Task: estimate the rev-vdW-DF2 result for HfZrPtSe₆ [P3m1] ((0001)-plane biaxial strain: +0.5%).
Answer: volume 24 Å³/atom

Task: estimate the HSEsol result for TiIrPt₂ [P4/mmm].
Answer: volume 14 Å³/atom

Q: What does DFT-PBEsol give for NbCrN [P4/nmm]?
A: The volume is 11 Å³/atom.
In experiments on it, the volume is 11.36 Å³/atom (diffraction).

Q: What does DFT-HSE06 give for BaGaAlSe4 [P4/nbm] (-0.75% biaxial strain in the (001) plane)?
A: The volume is 29 Å³/atom.

Q: What does SevenNet-l3i5 (machine-learned potential) give for SrAu₄ZnIn [I4̄m2]?
A: The volume is 21 Å³/atom.

Q: What does rVV10 give for Mg₂AsPS₆ [R3]?
A: The volume is 22 Å³/atom.

Q: What does DFT (LDA) give for LiAlO₂ [I4₁/amd]?
A: The volume is 8 Å³/atom.
As measured, LiAlO2 (P41212) has a volume of 10.43 Å³/atom (345 K, diffraction).

Q: What does r2SCAN+rVV10 give for Sc4SnSiO4 [Cmmm]?
A: The volume is 16 Å³/atom.

Q: What does DFT-HSE06 give for HfZr3CN3 [Pmm2]?
A: The volume is 12 Å³/atom.

Task: estimate the HSEsol result for MgCdSTe [P3m1] (under uniaxial strain of +0.5% in the [0001] direction).
Answer: volume 28 Å³/atom

Q: What does r2SCAN+D3(BJ) give for Ag2ZnSiS4 [Pc]?
A: The volume is 20 Å³/atom.

Task: estimate the DFT-PBEsol result for RbZn₂BO₃Br₂ [R32].
Answer: volume 23 Å³/atom

Task: estimate the PET-OMat-S+D3(BJ) (machine-learned potential) result for rocksalt NaBr (pressure: 6 GPa).
Answer: volume 22 Å³/atom
In the lab, NaBr (Fm-3m) at ambient pressure shows a volume of 26.65 Å³/atom (305 K, diffraction).

Q: What does DFT-r2SCAN give for Ta₃Nb₅Au₂ [Amm2] (pressure: 2 GPa)?
A: The volume is 18 Å³/atom.

Task: estimate the HSE06+D3 result for BiSI [P3m1].
Answer: volume 33 Å³/atom
Experiment gives BiSI (Pnma) a volume of 29.62 Å³/atom (diffraction).

Task: estimate the BEEF-vdW result for BeCu₂Br₂Cl₂ [Fmm2].
Answer: volume 24 Å³/atom